Crystal; Space group; System; Theory; Remark; Volume [Å³ per atom]; observed
CaCdF4; R-3m; under biaxial strain of +1.5% in the (10-10) plane; GGA-PBE; -; 14.1; -
VO2; Pmc21; under biaxial strain of +3% in the (001) plane; PET-OMat-S (machine-learned potential); not the ground state; 11.5; unstrained VO2 (P21/c): volume = 9.79 Å³/atom (diffraction)
SbGa5P3As3; P3m1; under an applied pressure of 4.5 GPa; GGA-PBE; -; 22.4; -
Sn3Ge3Si6N16; P1; under biaxial strain of -2.25% in the (010) plane; PET-OMat-S+D3(BJ) (machine-learned potential); -; 12.0; -
LaZn2SnAs; P4/nmm; -; GGA-PBE; -; 22.7; -
Mg2CdZn2Te5; Imm2; under biaxial strain of -1.5% in the (010) plane; PET-MAD-S 1.6+D3(BJ) (machine-learned potential); -; 30.6; -
Sc3YAl2N6; Pmm2; -; GGA-PBEsol; -; 10.9; -
SnGeSi2O8; P3; under biaxial strain of +1.6% in the (0001) plane; rigid-ion Morse (force field); -; 20.4; -
AgPt2BiO4; I4/mmm; -; GGA-PBEsol; -; 13.7; -
TiNb3Ni12; Pmm2; -; GGA-PBE; -; 12.2; -
WMnFe4; P63mc; -; GGA-PBEsol; -; 11.3; -
Fe2PtNi; Cmmm; -2% uniaxial strain along [001]; EAM (force field); -; 11.7; -
NaAuH2O2; Pm; under an applied pressure of 12 GPa; GGA-PBE; doubtful: the cell isn't fully relaxed; 9.6; -
PbGeO2; P4/nmm; -; LDA; -; 16.5; -
SrCaZr2O6; I-42m; -; GGA-PBEsol; -; 13.4; -
ordered Ge0.25Si0.75O2; C2; -; GGA-PBEsol; -; 14.5; -